When La5Ti4O15 (space group P21/c) is calculated with r2SCAN+U, the heat of formation is -3.62 eV atom⁻¹. We ran r²SCAN on Ba2Zn4Ga3Al (space group P-4m2) and found that its d_NN(Zn–Ga) is 2.62 Å, its d_NN(Zn–Al) is 2.66 Å and its d_NN(Ba–Ga) is 3.43 Å. When MgCdSeS (space group P3m1) is calculated with r2SCAN+rVV10, the heat of formation is -1.13 eV atom⁻¹. When BaTa2Se6 (space group P-31m) is calculated with r2SCAN+SOC, the valence-band spin splitting is 0.00 meV, the α (VB spin splitting) is 0.00 eV Å, the conduction band spin-splitting energy is 0.00 meV and the spin-splitting parameter α of the conduction band is 0.00 eV Å. When C18H48GeSi4 (space group R3) is calculated with r2SCAN+rVV10, the heat of formation is -0.18 eV atom⁻¹. When KZnSb (space group P-6m2) is calculated with r2SCAN+rVV10, the bulk modulus K is 30 GPa. When Mg2Ir2AgZn5 (space group P4/mbm) is calculated with r²SCAN, the imaginary part of the interband dielectric function at 3 eV is 11 and the imaginary part of the interband dielectric function at 5 eV is 6.2. We ran r2SCAN+U+rVV10 on CsMo3Br3Cl4 (space group P-31c) and found that its volume is 29.0 Å^3/atom. In experiments on CsMo3Br3Cl4 (P31c), the volume is 29.28 Å³/atom (diffraction).